Computed values

RuCuAl2 (P4/mmm), -1% (100) biaxial strain / PBEsol / density of states within about 0.2 eV of the Fermi level 0.300 states/eV per atom / mean Fermi velocity 6.553 10⁵ m/s / energy relative to the unstrained cell 1.998 meV/atom / mean in-plane stress, positive in tension -2.518 GPa
Sn3N4 (I-43d) / PBE / calculated band gap 0.52 eV; vs measured: Sn3N4 (γ, spinel, Fd-3m): band gap 1.55 eV
AgCuSn (I4mm), P = 16 GPa / PBEsol / density of states within about 0.2 eV of the Fermi level 0.237 states/eV per atom / mean Fermi velocity 11.00 10⁵ m/s
TaNbRu2 (P4/mmm), -1.2% (001) biaxial strain / PET-OMat-S (machine-learned potential) (remark: without LO-TO splitting) / highest zone-center phonon frequency 194 cm-1
MnGaSe2Br (P2/m) / PBE (remark: not the ground state) / density of states within about 0.2 eV of the Fermi level 0.207 states/eV per atom / spin polarisation near the Fermi level 20.70 % / largest spin moment on one atom 4.228 μB
CaAg (Cmcm), +0.5% (001) biaxial strain / LDA / density of states within about 0.2 eV of the Fermi level 0.573 states/eV per atom / mean Fermi velocity 5.579 10⁵ m/s
PbSc2B2O7 (R32) / MACE-MPA-0 (machine-learned potential) / shear modulus (Hill average) 17.00 GPa / Young's modulus (Hill average) 47.23 GPa / elastic constant C11 96.35 GPa / elastic constant C12 49.52 GPa / elastic constant C13 53.75 GPa / elastic constant C33 148.1 GPa
Y2InN3 (Immm) / PET-OMAD-S (machine-learned potential) / lowest optical phonon at the zone centre (negative if imaginary) 107.0 cm⁻¹
Ti2InC (P63/mmc), at 12 GPa / CHGNet 0.3.0 (machine-learned potential) (remark: without LO-TO splitting) / highest zone-center phonon frequency 520 cm-1
FeI3O9 (P63) / PBE+U / net magnetic moment 0.00 μB/atom
In3Ga2Al2P7 (R3m) / PET-OMat-S (machine-learned potential) (remark: without LO-TO splitting) / highest zone-center phonon frequency 439 cm-1
Cd2Co3Ni3C2 (P-4m2) / PET-OMat-S (machine-learned potential) / volume 11.4 Å³/atom
CoCu (P3m1), +1% biaxial strain in the (0001) plane / PBEsol / calculated band gap 0.00 eV
hexagonal-diamond Ge (P63/mmc) / Tersoff (force field) / elastic constant C44 53.62 GPa
CuAu-ordered InGaSb2 (P-4m2) / PBEsol (remark: doubtful: the k-mesh, or the interpolation on it, may be too coarse) / elastic Debye temperature 200.3 K
hcp Sn (P63/mmc) / PBE / volume 27.7 Å³/atom; vs measured: Sn (I41/amd): volume 27.05 Å³/atom (diffraction)
Sn3Ge3N8 (R3) / PBE / volume 13.5 Å³/atom
WMoS2Se2 (P3m1) / PBE+D3(BJ) / lattice constant a 3.214 Å / lattice constant c 12.40 Å / density 7.512 g/cm³ / mean distance to the nearest neighbour 2.448 Å / shortest distance from Se to its first shell of neighbours 2.525 Å / longest distance from Se to its first shell of neighbours 2.533 Å
InNbS4 (R-3m) / PBEsol / density of states within about 0.2 eV of the Fermi level 0.472 states/eV per atom
In2GaAs3 (P63mc), +0.5% biaxial strain in the (0001) plane / PBEsol+D3(BJ) / volume 25.8 Å³/atom
SiO2 (P6222), -1% (0001) biaxial strain / PET-OMat-S (machine-learned potential) / volume 13.9 Å³/atom; vs measured: unstrained SiO2 (P6222): volume 13.23 Å³/atom (diffraction)
SnGeTe2 (P4mm) / LDA (remark: doubtful: it relaxed to a cell whose proportions differ from the given one's by over 8%) / volume 26.7 Å³/atom
Si3Ge2Sn (P3m1), -1.2% biaxial strain in the (10-10) plane / GFN1-xTB (tight binding) / volume 23.8 Å³/atom
YGaAl2O6 (R32) / PBEsol / density 5.286 g/cm³ / mean distance to the nearest neighbour 1.898 Å / lattice constant a 5.113 Å / lattice constant c 12.84 Å / mean distance from the Ga site to its 3 nearest neighbours 1.905 Å
CoF2 (P42/mnm) / PBE (remark: doubtful) / mean electron effective mass 9.30 m_e
cubic SrZrO3 / SCAN / calculated band gap 3.96 eV
Pb3Zr2O7 (I4/mmm), at 6 GPa / PBEsol / hole mass (harmonic mean over directions) 0.500 m_e
CdPbO2, two-dimensional structure / MS2 (remark: doubtful) / electron affinity 2.45 eV
wurtzite SiGe / PBE / shear modulus (Hill average) 55.08 GPa / Young's modulus (Hill average) 132.7 GPa / energy relative to the R3 structure -131.3 meV/atom / Poisson's ratio (Hill average) 0.204 / Vickers hardness (empirical estimate) 8.318 GPa
fluorite CdF2 (Fm-3m), at 3 GPa / r²SCAN / volume 12.8 Å³/atom; vs measured: CdF2 (Fm-3m) at ambient pressure: volume 13.03 Å³/atom (diffraction)
InGa3Se4 (P3m1) / PET-OMAD-S+D3(BJ) (machine-learned potential) / elastic constant C44 14.48 GPa / Poisson's ratio (Hill average) 0.252
Bi2Te2S, two-dimensional structure, uniaxially strained by +1.2% along a shortest lattice vector / PET-OMat-S (machine-learned potential) / lowest optical phonon at the zone centre (negative if imaginary) 33.89 cm⁻¹